{"compound": "tetragonal ScPO4", "space_group": "#82", "system": "+0.8% biaxial strain in the (001) plane", "method": "GGA-PBE", "theoretical bandgap energy [eV]": 5.11, "experimental value": "unstrained ScPO4 (I41/amd): optical gap = 7.5 eV (powder, exciton peak in VUV luminescence excitation spectrum)"}
{"compound": "trigonal Mo2S2SeTe", "space_group": "#156", "system": "-3% biaxial strain in the (0001) plane", "method": "GLLB-SC", "theoretical bandgap energy [eV]": 0.89}
{"compound": "cubic LiI", "method": "GW (G0W0@LDA)", "theoretical bandgap energy [eV]": 6.11, "experimental value": "band gap = 5.9 eV"}
{"compound": "Zn2AsI", "space_group": "R3m", "system": "-1% biaxial strain in the (0001) plane", "method": "HSE06@PBE", "theoretical bandgap energy [eV]": 1.25}